Computed values

We ran LDA on Mg₂PbP₂ (space group P4̄m2) (remark: without LO-TO splitting) and found that its highest zone-center phonon frequency is 269 cm⁻¹. We ran PBEsol+D3(BJ) on GaB₃As₃Sb (space group Pmm2) and found that its computed smallest direct gap is 0.286 eV. We ran PBEsol on TiSiO₄ (space group Cmmm) and found that its mean electron effective mass is 0.82 electron masses. When a sheet of Ga2SSeTe is calculated with PBE, the mean distance to the nearest neighbour is 2.567 Å, the height between the outermost atoms is 6.508 Å, the lattice constant a is 3.747 Å and the mean distance from the Ga site to its first shell of neighbours is 2.638 Å. When L12 NiPt₃ is calculated with LDA, the lowest optical phonon at the zone centre (negative if imaginary) is 125.7 cm⁻¹. When VSnSe4 (space group P-3m1) (+1.5% uniaxial strain along [11-20]) is calculated with HSE06, the computed band gap is 0.0 eV. Experiment gives Ga3AlN4 (alloy, P63mc) a band gap of 3.95 eV (film, 106 nm, 300 K, spectroscopic ellipsometry). When Ga₃AlN₄ (space group P3m1) (uniaxial strain ε = -0.8% along [0001]) is calculated with GW (G₀W₀@PBEsol), the computed smallest direct gap is 3.693 eV. When MnAlO₃ (space group P1̄) is calculated with PBE, the volume is 10 Å³ per atom. When Ag₂MnSe₂O₈ (space group C2/c) is calculated with r2SCAN, the net magnetic moment is 0.0 μB per atom. Experiment gives ZrO2 (monoclinic, P21/c) a smallest direct gap of 5.3 eV (electron energy loss spectroscopy). We ran PBE0 on cubic ZrO₂ and found that its computed smallest direct gap is 6.210 eV. We ran PBE+D3(BJ) on In₂TeSe (space group R3m) and found that its bulk modulus is 25 GPa. We ran PBEsol on SbSe₃ (space group P4/mmm) (sheared by +5.4% between the [001] and [100] axes) (remark: doubtful) and found that its mean Fermi velocity is 10.53 10⁵ m/s.